* CdLi2MgP2 [No. 115]: HSE06 computed energy gap 2.06 eV
* Ir2NiSr2 [No. 71]: r2SCAN computed energy gap 0.00 eV
* Li4Fe2Si3O10 [C2/c]: r²SCAN+U computed energy gap 2.92 eV
* ZrP2O6F2 [P-3m1]: HSE06+D3 computed energy gap 6.09 eV
* CaHgCd2Se4 [I-42m]: HSE06 computed energy gap 1.84 eV
* TaRu2 [I4/mmm]: r²SCAN+rVV10 computed energy gap 0.00 eV
* Co3Li4O16Sb2Sn3 [No. 8]: r²SCAN+U computed energy gap 1.23 eV
* In2SnTe [I-42d]: HSE06 computed energy gap 0.32 eV
* Cd2PCl2 [P21/c]: HSE06 computed energy gap 2.35 eV
* LiSbSr [No. 62]: r2SCAN computed energy gap 1.05 eV
* B2HfO6Sr [No. 148]: HSE06 computed energy gap 7.09 eV
* Br2SeSn2 [No. 166], start: r²SCAN: GW (G0W0@r²SCAN) computed energy gap 1.52 eV
* GeVO4 [I41md]: HSE06 computed energy gap 2.88 eV
* Na2HgS2 [Pbca]: HSE06 computed energy gap 3.27 eV
* Al2Ge2K [No. 139]: r2SCAN computed energy gap 0.00 eV
* Co4SrY8 [No. 87]: r2SCAN computed energy gap 0.00 eV
* Nb2O6Sr [No. 15]: DD-r²SCANH with spin-orbit coupling computed energy gap 5.34 eV; vs measured: Nb2O6Sr (P21/c): band gap 4.18 eV (powder, UV-vis diffuse reflectance absorption edge)
* Heusler Co2SnZr: r2SCAN computed energy gap 0.00 eV
* CaMgP2Sr [No. 36]: DD-r²SCANH with spin-orbit coupling computed energy gap 2.10 eV
* Ga2O7Si2 [No. 14]: HSE06 computed energy gap 5.81 eV
* SbSc3Se2 [No. 15]: r²SCAN+rVV10 computed energy gap 0.00 eV
* CaMn2F6 [P42/mnm]: r²SCAN+U computed energy gap 4.14 eV
* BiBrTe [No. 59]: r²SCAN+rVV10 computed energy gap 0.60 eV; vs measured: BiBrTe (P3m1): band gap 0.54 eV
* BiO9Sb3 [No. 11]: HSE06 computed energy gap 3.75 eV
* BiAlTeCl4 [I-4]: DD-RSH-CAM with spin-orbit coupling computed energy gap 2.38 eV
* Al2Ca4O11Si2 [No. 5]: HSE06 computed energy gap 6.61 eV
* gamma-In2S3 [P-3m1]: HSE06+D3 computed energy gap 1.33 eV; vs measured: In2S3 (γ, P-3m1): optical gap 1.88 eV (300 K, As-doped, absorption)
* MgPt2Zn4 [No. 136]: r2SCAN computed energy gap 0.00 eV
* Mg4SiS6 [Cc]: HSE06 computed energy gap 3.82 eV
* Bi3Mo2O12Sc [No. 15]: HSE06 computed energy gap 3.87 eV
* Mo2Si [No. 140]: r2SCAN computed energy gap 0.00 eV
* Al4CdP4Se [No. 160]: r²SCANh computed energy gap 2.37 eV